Calculated properties

HSE run on YAB (YAB) finished: ΘD = 790 K [lab value: Debye temperature 820 K (calorimetric, approximate value, from 1.5-25 K data, specific heat)]
r2SCAN, corrected for spin-orbit coupling run on Tl4Nb2S11 (P-1) finished: formation enthalpy = -0.63 eV per atom
r2SCAN+rVV10 run on B2 cobalt aluminide (Pm-3m) finished: length of lattice vector a = 2.828 angstrom [lab value: a = 2.86 Å (CsCl type)]
AM05 run on pseudo-hollandite TlCr5Se8 finished: length of lattice vector a = 18.172 angstrom, cell length b = 3.588 angstrom, unit cell dimension c = 8.781 angstrom, β = 104.20 degrees [lab value: a = 18.699, b = 3.594, c = 8.942 Å (diffraction, on the paper's own axes)]